| Formula | Symmetry | System | Functional | Volume [Å3/atom] | experimental value |
|---|---|---|---|---|---|
| tetragonal Y5NiTe4 | I4/m | - | vdW-DF3-opt2 | 27.5 | - |
| hexagonal Hf2CTe | P6_3/mmc | - | GGA-PBEsol | 17.0 | - |
| trigonal K2AgF3 | P-3m1 | - | WC | 17.1 | - |
| monoclinic AuCl3 | P2_1/c | 4 GPa | r²SCAN+D3(BJ) | 21.9 | AuCl3 (P21/c) at ambient pressure: volume = 26.81 Å³/atom (diffraction) |
| Sr3SnTe4 | Pmm2 | +2% uniaxial strain along [001] | PET-OMat-S (machine-learned potential) | 37.5 | - |
| trigonal Bi2CN2O2 | P-3m1 | - | r²SCAN | 15.6 | - |
| monoclinic RuInSe4 | P2_1/c | - | GGA-PBEsol | 21.4 | - |
| CsPbBr3 | Cmcm | - | r²SCAN | 38.8 | CsPbBr3 (Pnma): volume = 39.66 Å³/atom (293 K, diffraction) |
| monoclinic SnGe | C2/m | -1.6% isotropic strain within the (001) plane | PET-MAD-S 1.6 (machine-learned potential) | 28.4 | - |
| ZrCoGe | Pnma | -0.5% biaxial strain in the (001) plane | MACE-MPA-0 (machine-learned potential) | 15.6 | - |
| CrB3 | R-3m | - | GGA-PBEsol | 7.3 | - |
| hexagonal NbS | P6_3/mmc | from an initial WZ structure | r²SCAN | 18.8 | NbS (P-6m2): volume = 15.55 Å³/atom (diffraction) |
| Sr2AuAsO6 | C2/m | +1.5% biaxial strain in the (010) plane | MACE-MPA-0 (machine-learned potential) | 14.1 | - |
| YbLa2O4I | P4/mmm | +2% biaxial strain in the (001) plane | r²SCAN | 19.9 | - |
| laitakarite (Bi4Se3) | - | +1% isotropic strain within the (10-10) plane | GFN1-xTB (tight binding) | 27.7 | unstrained Bi4Se3 (R-3m): volume = 30.08 Å³/atom (diffraction) |
| orthorhombic Cr2Ni2AgAu3 | Fmmm | - | MACE-MPA-0 (machine-learned potential) | 15.5 | - |